First-principles data

- tetragonal BaZn$_{3}$Al (I4mm): optB88-vdW DOS near E$_{F}$ (about ±0.2 eV) 0.627 states/eV per atom
- trigonal CrGa$_{2}$S$_{4}$ (P-3m1), -1.5% equibiaxial strain in (0001): DFT-r2SCAN DOS near E$_{F}$ (about ±0.2 eV) 0.497 states/eV per atom, spin polarization ratio near the Fermi energy 78.74 %, largest local spin magnetic moment μ$_{spin}$ 3.621 μ_B
- Hf3ZrPd2 (P4mm): r²SCAN+rVV10 DOS near E$_{F}$ (about ±0.2 eV) 0.614 states/eV per atom
- cubic GdFe$_{2}$ (Fd-3m): DFT-r2SCAN (remark: not the ground state) DOS near E$_{F}$ (about ±0.2 eV) 0.932 states/eV per atom, spin polarization ratio near the Fermi energy -66.53 %, largest local spin magnetic moment μ$_{spin}$ 6.625 μ_B
- Fe3Ga (Immm), +2% uniaxial strain along [010], other dimensions held: SCAN DOS near E$_{F}$ (about ±0.2 eV) 0.500 states/eV per atom, average electron speed at the Fermi level 4.551 10⁵ m/s, spin polarization ratio near the Fermi energy -35.15 %, largest local spin magnetic moment μ$_{spin}$ 2.651 μ_B [experiment: unstrained Fe3Ga (Fm-3m): ordered moment = 1.7 μB (for Fe)]
- tetragonal ZrVNi$_{2}$Ge$_{4}$ (P4mm): DFT-PBEsol DOS near E$_{F}$ (about ±0.2 eV) 0.757 states/eV per atom, spin polarization ratio near the Fermi energy -5.03 %, largest local spin magnetic moment μ$_{spin}$ 0.256 μ_B
- Si5C (P3m1): vdW-DF DOS near E$_{F}$ (about ±0.2 eV) 0.043 states/eV per atom
- orthorhombic Ti$_{3}$VC$_{3}$N (Amm2): DFT-PBEsol DOS near E$_{F}$ (about ±0.2 eV) 0.358 states/eV per atom, G$_{Hill}$ 212.9 GPa, Hill-averaged Young's modulus 512.9 GPa, isotropic Poisson ratio (VRH) 0.205, polycrystalline P-wave velocity 10.32 km/s, v$_{t}$ (polycrystal) 6.289 km/s
- tetragonal Ta$_{5}$W$_{3}$ (P4/mmm): rMS-RPBEl DOS near E$_{F}$ (about ±0.2 eV) 0.878 states/eV per atom
- TaPd2 (Immm): DFT-HSE06 DOS near E$_{F}$ (about ±0.2 eV) 0.455 states/eV per atom, average electron speed at the Fermi level 6.085 10⁵ m/s
- Pb2C (I-4m2): MS-B86bl (remark: doubtful) DOS near E$_{F}$ (about ±0.2 eV) 0.455 states/eV per atom
- tetragonal VRuCu$_{2}$ (P4/mmm): DFT-r2SCAN DOS near E$_{F}$ (about ±0.2 eV) 0.738 states/eV per atom, average electron speed at the Fermi level 3.103 10⁵ m/s
- tetragonal Ta$_{2}$Pd (P4/nmm): r²SCAN+D3(BJ) DOS near E$_{F}$ (about ±0.2 eV) 0.772 states/eV per atom
- rhombohedral ZnVN$_{2}$ (R-3m), cell parameters taken from MgVN$_{2}$: DFT (LDA) DOS near E$_{F}$ (about ±0.2 eV) 0.611 states/eV per atom, average electron speed at the Fermi level 2.805 10⁵ m/s
- rock-salt InTe, applied [001]–[110] shear of +4.5%: WC DOS near E$_{F}$ (about ±0.2 eV) 0.487 states/eV per atom, average electron speed at the Fermi level 9.539 10⁵ m/s
- tetragonal LaIrAl$_{6}$ (P4/mmm): DFT-HSE06 DOS near E$_{F}$ (about ±0.2 eV) 0.264 states/eV per atom